First-principles data

PBEsol predicts that MoPt₆Ni₅ [#65] has an a-axis lattice constant of 3.798 Å, a cell parameter along the b axis of 11.37 Å and a c-axis length of 7.320 Å. r2SCAN+D3(BJ) gives Ni substituting for W in 2H-WSe2 [P63/mmc] (1 in 18) an a-axis lattice constant of 3.306 Å, a c-axis length of 13.02 Å, a doped-site bond distance d_avg, averaged over the 6 nearest neighbours of 2.510 Å and a relative change in mean atomic volume of 0.158 %. r2SCAN predicts that a W-on-Zr substitution (W_Zr) in ZrNi₂Si₂ [#129] (on 1 of 8 sublattice sites) has an a-axis lattice constant of 3.725 Å, a c-axis length of 9.611 Å, a doped-site bond distance d_avg, averaged over the 16 nearest neighbours of 2.926 Å and a relative change in mean atomic volume of -1.222 %. r2SCAN predicts that a La-on-Y substitution (La_Y) in YScIr [#157] (on 1 of 9 sublattice sites) has an a-axis lattice constant of 7.150 Å, a c-axis length of 4.460 Å, a doped-site bond distance d_avg, averaged over the 15 nearest neighbours of 3.400 Å and a relative change in mean atomic volume of 0.871 %. r2SCAN gives Pb substituting for Ag in a sheet of AgAuCl4 (1 in 6) an a-axis lattice constant of 3.958 Å, a cell parameter along the b axis of 13.43 Å, a thickness t measured between outermost atomic centres of 3.976 Å, a doped-site bond distance d_avg, averaged over the 4 nearest neighbours of 2.932 Å and a relative change in area per atom of -2.131 %. r2SCAN predicts that a Sb-on-Sn substitution (Sb_Sn) in CaLaPt₄Sn₂ [#187] (on 1 of 8 sublattice sites) has an a-axis lattice constant of 4.573 Å, a c-axis length of 9.402 Å, a doped-site bond distance d_avg, averaged over the 6 nearest neighbours of 2.762 Å and a relative change in mean atomic volume of 0.088 %. r2SCAN predicts that Y3GeTe2 [C2/m] has an a-axis lattice constant of 7.437 Å, a cell parameter along the b axis of 12.86 Å, a c-axis length of 7.513 Å, a crystal density of 5.820 g/cm3, an average nearest-neighbor distance ⟨d_NN⟩ of 2.947 Å and a conventional-cell β of 109.3 deg. PBEsol predicts that a N-on-O substitution (N_O) in gadolinium nickelate (GdNiO₃) [#167] (dopant: N, 16.7%) has an a-axis lattice constant of 5.393 Å, a c-axis length of 12.39 Å, a doped-site bond distance d_avg, averaged over the 2 nearest neighbours of 1.834 Å and a relative change in mean atomic volume of -0.018 %. r2SCAN predicts that Cd₂HgTe₃ [#115] has an a-axis lattice constant of 4.645 Å and a c-axis length of 19.65 Å. r2SCAN predicts that Pt₄Cu₃Al₃ [#156] has an a-axis lattice constant of 4.166 Å and a c-axis length of 10.25 Å. r2SCAN gives a Bi-on-Te substitution (Bi_Te) in KNaCu₂Te₂ [#164] (on 1 of 8 sublattice sites) an a-axis lattice constant of 4.411 Å, a c-axis length of 9.443 Å, a doped-site bond distance d_avg, averaged over the 3 nearest neighbours of 2.577 Å and a relative change in mean atomic volume of 1.488 %. HSE06 predicts that a Sn-on-P substitution (Sn_P) (site 2 of 2) in BaCoP₂O₇ [#2] (on 1 of 8 sublattice sites) has an a-axis lattice constant of 5.327 Å, a cell parameter along the b axis of 7.357 Å, a c-axis length of 7.919 Å, a doped-site bond distance d_avg, averaged over the 4 nearest neighbours of 1.951 Å and a relative change in mean atomic volume of 1.296 %. r2SCAN predicts that C substituting for P (site 4 of 5) in In5GaP5As [P3m1] (1 in 20) has an a-axis lattice constant of 4.114 Å, a c-axis length of 20.29 Å, a doped-site bond distance d_avg, averaged over the 4 nearest neighbours of 2.224 Å and a relative change in mean atomic volume of -1.939 %. r2SCAN+rVV10 gives a B-on-Sn substitution (B_Sn) in 4H-stannic sulfide [#186] (on 1 of 8 sublattice sites) an a-axis lattice constant of 3.622 Å, a c-axis length of 12.08 Å, a doped-site bond distance d_avg, averaged over the 6 nearest neighbours of 2.707 Å and a relative change in mean atomic volume of -1.029 %. r2SCAN predicts that chalcopyrite-type zinc tin antimonide has an a-axis lattice constant of 6.312 Å and a c-axis length of 12.67 Å. Experimentally, it has a = 6.284, c = 12.556 Å (295 K, powder XRD). r2SCAN+rVV10 predicts that Bi substituting for Te (site 1 of 4) in NbWMo2Te8 [P-6m2] (1 in 32) has an a-axis lattice constant of 3.585 Å, a c-axis length of 27.96 Å, a doped-site bond distance d_avg, averaged over the 3 nearest neighbours of 2.844 Å and a relative change in mean atomic volume of -0.537 %. rVV10 predicts that a Rh-on-Ta substitution (Rh_Ta) in tantalum disulphide (TaS₂) [#166] (on 1 of 8 sublattice sites) has an a-axis lattice constant of 3.409 Å, a c-axis length of 35.95 Å, a doped-site bond distance d_avg, averaged over the 6 nearest neighbours of 2.455 Å and a relative change in mean atomic volume of -0.491 %. r2SCAN predicts that rock-salt cadmium monosulfide [#225] has an a-axis lattice constant of 16.36 Å. In the lab, it shows a = 5.464 Å (powder). r2SCAN predicts that a S-on-O substitution (S_O) (site 2 of 3) in ordered Cd₀.₇₅Zn₀.₂₅O [#31] (on 1 of 16 sublattice sites) has an a-axis lattice constant of 7.093 Å, a cell parameter along the b axis of 6.097 Å, a c-axis length of 5.701 Å, a doped-site bond distance d_avg, averaged over the 4 nearest neighbours of 2.437 Å and a relative change in mean atomic volume of 2.607 %. r2SCAN gives a Te-on-S substitution (Te_S) in LaAuS₂ [#58] (on 1 of 16 sublattice sites) an a-axis lattice constant of 6.336 Å, a cell parameter along the b axis of 7.398 Å, a c-axis length of 4.479 Å, a mean separation between the doped site and its nearest neighbour (NN) of 2.574 Å and a relative change in mean atomic volume of 1.965 %. HSE06 predicts that scandium orthoniobate (ScNbO₄) [#12] has an a-axis lattice constant of 12.85 Å, a cell parameter along the b axis of 3.889 Å, a c-axis length of 6.831 Å, a crystal density of 4.107 g/cm3, an average nearest-neighbor distance ⟨d_NN⟩ of 1.922 Å and a conventional-cell β of 107.0 deg. r2SCAN predicts that KO₃Br [#160] has an a-axis lattice constant of 5.952 Å, a c-axis length of 8.204 Å, a crystal density of 3.305 g/cm3, an average nearest-neighbor distance ⟨d_NN⟩ of 1.914 Å and a mean Br–neighbor distance (3 nearest neighbors) of 1.673 Å. Experimentally, it has a = 6.015, c = 8.142 Å (KBrO3 type) and a density of 3.27 g/cm³ (hexagonal, 298 K). r2SCAN gives Se substituting for Sb (site 1 of 4) in In4Ga4As3Sb5 [Cm] (20% Se) (remark: doubtful) an a-axis lattice constant of 17.30 Å, a cell parameter along the b axis of 8.792 Å and a c-axis length of 6.166 Å. r2SCAN gives Au₄Ag₇Sb [#12] an a-axis lattice constant of 9.296 Å, a cell parameter along the b axis of 4.171 Å and a c-axis length of 11.85 Å. r2SCAN predicts that a Te-on-At substitution (Te_At) in K₂LaO₆At [#225] (on 1 of 4 sublattice sites) has an a-axis lattice constant of 8.649 Å, a doped-site bond distance d_avg, averaged over the 6 nearest neighbours of 1.929 Å and a relative change in mean atomic volume of -0.714 %. r2SCAN gives Ir₆Zn₅Ge [#65] an a-axis lattice constant of 4.250 Å, a cell parameter along the b axis of 12.75 Å and a c-axis length of 6.009 Å. r2SCAN gives a P-on-N substitution (P_N) in Sr₄In₂N [#141] (on 1 of 4 sublattice sites) an a-axis lattice constant of 5.359 Å, a c-axis length of 31.00 Å, a doped-site bond distance d_avg, averaged over the 6 nearest neighbours of 2.840 Å and a relative change in mean atomic volume of 5.789 %. r2SCAN gives NbPd₂ [#71] an a-axis lattice constant of 2.827 Å, a cell parameter along the b axis of 3.928 Å, a c-axis length of 8.415 Å, a crystal density of 10.87 g/cm3, an average nearest-neighbor distance ⟨d_NN⟩ of 2.795 Å and a shortest nearest-neighbor distance of 2.795 Å. r2SCAN gives a Nb-on-Y substitution (Nb_Y) in A-type yttrium sesquioxide (on 1 of 18 sublattice sites) an a-axis lattice constant of 3.649 Å, a c-axis length of 5.811 Å, a doped-site bond distance d_avg, averaged over the 7 nearest neighbours of 2.307 Å and a relative change in mean atomic volume of -0.975 %. r2SCAN gives a Rh-on-Ga substitution (Rh_Ga) in chalcopyrite silver selenogallate [#122] (on 1 of 10 sublattice sites) an a-axis lattice constant of 5.985 Å, a c-axis length of 11.07 Å, a doped-site bond distance d_avg, averaged over the 4 nearest neighbours of 2.397 Å and a relative change in mean atomic volume of -0.321 %. r2SCAN+D3(BJ) predicts that Ta₂WMo₂S₁₀ [#8] has an a-axis lattice constant of 12.23 Å, a cell parameter along the b axis of 3.242 Å, a c-axis length of 14.43 Å, a crystal density of 6.386 g/cm3, an average nearest-neighbor distance ⟨d_NN⟩ of 2.413 Å and a conventional-cell β of 105.9 deg. r2SCAN gives Sc₆NiGa₅ [#65] an a-axis lattice constant of 4.680 Å, a cell parameter along the b axis of 14.02 Å, a c-axis length of 6.650 Å, a crystal density of 5.154 g/cm3, an average nearest-neighbor distance ⟨d_NN⟩ of 2.828 Å and a shortest nearest-neighbor distance of 2.804 Å.